Zr3PdBi7 (Pnma)
functional: r²SCAN
modulus of rigidity (G): 40 GPa
Young's modulus (Y): 104 GPa

SiO2 (I-42d)
functional: r²SCAN
modulus of rigidity (G): 80 GPa
Young's modulus (Y): 213 GPa
experiment: SiO2 (amorphous, fused silica): Young's modulus 72 GPa (fibre); SiO2 (amorphous, glass): shear modulus 31 GPa

Cs2Sc6Te9 (P-62m, #189)
functional: r2SCAN+rVV10
modulus of rigidity (G): 19 GPa
Young's modulus (Y): 47 GPa

Cu6Sn5 (C2/c)
functional: r²SCAN
modulus of rigidity (G): 42 GPa
Young's modulus (Y): 110 GPa
experiment: shear modulus 35.9 GPa (ultrasonic pulse-echo), Young's modulus 130 GPa (nanoindentation)

SrCa3Ni13 (R3m, #160)
functional: r²SCAN
modulus of rigidity (G): 37 GPa
Young's modulus (Y): 97 GPa

In25Se24 (C2/m, #12)
functional: r2SCAN+rVV10
modulus of rigidity (G): 12 GPa
Young's modulus (Y): 30 GPa

Al2BiSb (Pmc21, #26)
functional: r²SCAN
modulus of rigidity (G): 29 GPa
Young's modulus (Y): 72 GPa

TaAl2Ge (I4/mmm, #139)
functional: r²SCAN
modulus of rigidity (G): 73 GPa
Young's modulus (Y): 187 GPa

Pd2GaSn3 (R3m, #160)
functional: r²SCAN
modulus of rigidity (G): 22 GPa
Young's modulus (Y): 62 GPa

FeSn3 (Cmce, #64)
functional: r²SCAN
modulus of rigidity (G): 34 GPa
Young's modulus (Y): 86 GPa

ScTiO3 (R-3, #148)
functional: r2SCAN+U
modulus of rigidity (G): 58 GPa
Young's modulus (Y): 158 GPa

Zn(OH)F (Cmc21, #36)
functional: r²SCAN
modulus of rigidity (G): 23 GPa
Young's modulus (Y): 64 GPa